Calculated properties

tetragonal KTaN2 (No. 122)
functional: LDA
calculated smallest direct gap: 2.492 eV
experiment: KTaN2 (Pbca): band gap = 2.5 eV (powder, diffuse reflectance)

tetragonal Ag9Pt (No. 123)
functional: r2SCAN
formation energy: -0.01 eV per atom

orthorhombic Sb3GaN2As2 (No. 35), on the lattice of In3GaN2As2
functional: PET-OMat-S (machine-learned potential)
lowest zone-centre optic mode frequency (negative when imaginary): -129.9 1/cm

monoclinic In2GaAlSe4 (No. 5)
functional: PBEsol
lowest zone-centre optic mode frequency (negative when imaginary): 30.28 1/cm
one-third of the trace of the high-frequency dielectric tensor: 11.29
mean long-wavelength refractive index: 3.359

rhombohedral CdZn3S4 (No. 160), at 3 GPa
functional: r2SCAN
atomic volume: 20.2 Å^3/atom

In4Al2N3Sb3 (P3m1)
functional: HISS
calculated electronic band gap: 0.00 eV

tetragonal CuGa3As2Te2 (No. 115)
functional: r2SCAN
remark: without LO-TO splitting
top zone-centre optical mode: 258 1/cm

rhombohedral CdZn3SiO6 (No. 160)
functional: SevenNet-0+D3(BJ) (machine-learned potential)
atomic volume: 11.5 Å^3/atom

tetragonal TaRhCu2 (No. 139)
functional: WC
DOS within ~0.2 eV of E_F: 0.612 states/eV per atom
average v_F: 3.657 10⁵ m/s

rhombohedral In6NP4As (No. 146), +2% biaxial strain in the (0001) plane
functional: r2SCAN
lattice constant a: 7.208 Å
unit-cell parameter c: 19.82 Å
theoretical density: 5.036 g/cm³
mean distance to the closest neighbouring atom: 2.422 Å
shortest bond length from P to its first coordination sphere: 2.535 Å
distance from P to its farthest first-shell neighbor: 2.607 Å

B4AsP3 (Cm)
functional: GFN1-xTB (tight binding)
hole effective mass (harmonic mean over directions): 0.283 mₑ
G_VRH: 135.3 GPa
E_VRH: 316.3 GPa
highest Γ-point phonon frequency of the simulation cell: 767.5 1/cm
energy of mixing ΔE_mix (reference states: BAs and BP, both in space group P63mc): 13.48 meV per atom
Poisson's ratio (Voigt–Reuss–Hill average): 0.169

1T-TaSe2 (No. 164), +1.6% uniaxial strain along [11-20]
functional: r2SCAN+D3(BJ)
remark: without LO-TO splitting
top zone-centre optical mode: 266 1/cm

tetragonal Ba2PdAgC (No. 123)
functional: HSE06
DOS within ~0.2 eV of E_F: 0.436 states/eV per atom

orthorhombic B4PAs2Sb (No. 25)
functional: r2SCAN
remark: without LO-TO splitting
top zone-centre optical mode: 732 1/cm

triclinic Rb2InBiBr4Cl2 (No. 1)
functional: PET-MAD-S 1.6 (machine-learned potential)
atomic volume: 37.9 Å^3/atom

tetragonal TaCoIr2 (No. 119)
functional: PBEsol+DMFT
calculated electronic band gap: 0.00 eV

In3Pt2 (C2/m)
functional: r2SCAN
atomic volume: 20.1 Å^3/atom

pyrite-type MgSe2 (No. 205)
functional: LDA
Poisson's ratio (Voigt–Reuss–Hill average): 0.270
v_L (polycrystal): 4.667 km s⁻¹
v_t (polycrystal): 2.618 km s⁻¹
elastic Debye temperature θ_D: 312.2 K

trigonal Mn3HgSe2Te2 (No. 156)
functional: MS2
remark: not the ground state; doubtful: it includes the strain energy of another functional's geometry
formation energy: -0.33 eV per atom

tetragonal Cd4BeS5 (No. 119)
functional: r2SCAN
electron effective mass m*: 0.20 mₑ

orthorhombic SnSe (No. 62), -0.8% uniaxial strain along [100]
functional: PBEsol0
calculated electronic band gap: 1.60 eV
experiment: unstrained SnSe (Pnma): band gap = 0.88 eV (polycrystal, 95% dense, UV-Vis-NIR reflectance)

B4 ZnO, +1% uniaxial strain along [1-100], other dimensions held
functional: HSE06
calculated smallest direct gap: 2.329 eV
experiment: unstrained ZnO (wurtzite, P63mc): band gap = 3.2 eV

orthorhombic Cs2SeF2Br2Cl2 (No. 69)
functional: r2SCAN
theoretical density: 3.675 g/cm³
mean distance to the closest neighbouring atom: 2.560 Å
lattice constant a: 9.915 Å
b: 10.44 Å
unit-cell parameter c: 10.71 Å
average Cl nearest-neighbor distance: 2.441 Å

monoclinic Cu2Al2SeS3 (No. 5)
functional: SevenNet-0 (machine-learned potential)
G_VRH: 28.32 GPa
E_VRH: 75.21 GPa
highest Γ-point phonon frequency of the simulation cell: 396.2 1/cm
energy of mixing ΔE_mix (reference states: CuAlSe2 and CuAlS2, both in space group I-42d): 6.471 meV per atom
Poisson's ratio (Voigt–Reuss–Hill average): 0.328
v_L (polycrystal): 5.402 km s⁻¹

trigonal HfZrO (No. 156)
functional: LDA
atomic volume: 15.0 Å^3/atom

Al3PAs2 (P3m1)
functional: PET-OMAD-S (machine-learned potential)
single-crystal elastic constant C44: 32.40 GPa
Poisson's ratio (Voigt–Reuss–Hill average): 0.279
Vickers hardness (empirical model): 5.640 GPa
v_L (polycrystal): 6.090 km s⁻¹
v_t (polycrystal): 3.371 km s⁻¹
elastic Debye temperature θ_D: 398.8 K

tetragonal SrZn2AlSi (No. 107)
functional: HSE06
DOS within ~0.2 eV of E_F: 0.190 states/eV per atom

orthorhombic Ga2NSb (No. 26), -2.4% uniaxial strain along [100]
functional: r2SCAN
DOS within ~0.2 eV of E_F: 0.209 states/eV per atom
strain-induced change in total energy: 3.212 meV per atom
stress along the uniaxial loading direction (positive for tension): -2.155 GPa

trigonal Cd3Mn3Se4Te2 (No. 156), on the lattice of Mg3Mn3Se4Te2
functional: r2SCAN+rVV10
maximum site-projected spin moment: 4.490 Bohr magnetons

LiNbIrIn (F-43m)
functional: PBEsol
single-crystal elastic constant C44: 103.7 GPa
Poisson's ratio (Voigt–Reuss–Hill average): 0.305
v_L (polycrystal): 5.000 km s⁻¹
v_t (polycrystal): 2.649 km s⁻¹
elastic Debye temperature θ_D: 353.2 K

tetragonal LuSbSe (No. 139)
functional: HSE06
remark: without LO-TO splitting
top zone-centre optical mode: 170 1/cm

triclinic ScO2 (No. 2)
functional: PET-MAD-S 1.6 (machine-learned potential)
atomic volume: 11.0 Å^3/atom